Computed values

- W₃Fe₃C (tungsten iron carbide) (space group No. 227): PBE largest spin moment on one atom 0.830 μB
- ScBiMn₂O₆ (scandium bismuth manganese oxide) (space group No. 146), +3.6% uniaxial strain along [0001]: rSCAN largest spin moment on one atom 4.105 μB
- Ti2NbVO8 (space group Cm), +2% biaxial strain in the (001) plane, other dimensions held: PBEsol largest spin moment on one atom 1.403 μB, energy relative to the unstrained cell 11.53 meV/atom, mean in-plane stress, positive in tension 7.635 GPa
- MnTi3O7 (space group P21/m): PBE+U largest spin moment on one atom 4.630 μB
- CsBe₃FeF₉ (cesium beryllium iron fluoride) (space group No. 1): r2SCAN largest spin moment on one atom 3.730 μB
- NiO (nickel oxide) (space group No. 166): BLYP largest spin moment on one atom 1.331 μB; vs lab value: ordered moment 2 μB (rhombohedral, for Ni, neutron diffraction)
- NaBe3CoF9 (space group Cc): PBE+U largest spin moment on one atom 2.810 μB
- HfNbTi₂O₈ (hafnium niobium titanium oxide) (space group No. 6), +3.6% shear strain between [100] and [010]: RPBE largest spin moment on one atom 0.301 μB
- ZnGdPO (space group No. 166), -0.5% uniaxial strain along [1-100]: PBEsol largest spin moment on one atom 6.762 μB, energy relative to the unstrained cell 0.233 meV/atom, uniaxial stress, positive in tension -0.816 GPa
- Lu₂FeGe₃ (lutetium iron germanide) (space group No. 194): PBE largest spin moment on one atom 1.610 μB
- BaScMnO₄ (barium scandium manganese oxide) (space group No. 62): PBE+U largest spin moment on one atom 3.760 μB
- NiBr₂ (nickel bromide), freestanding sheet, +2% uniaxial strain in its plane, at right angles to a shortest lattice vector: PBE largest spin moment on one atom 1.417 μB, energy relative to the unstrained cell 1.779 meV/atom, uniaxial stress, positive in tension 0.844 N/m
- O3-CrKS₂, spins alternating (10-10) planes: WC largest spin moment on one atom 2.997 μB; vs lab value: CrKS2 (R-3m): ordered moment 3.04 μB (for Cr, by neutron scattering)
- K₂CoAlF₇ (potassium cobalt aluminum fluoride) (space group No. 74): PBE+U largest spin moment on one atom 2.810 μB
- Ca2Co12As7 (space group P-3): PBE largest spin moment on one atom 0.370 μB
- Cd₃MnFeO₅ (cadmium manganese iron oxide) (space group No. 8): PBE+U largest spin moment on one atom 4.600 μB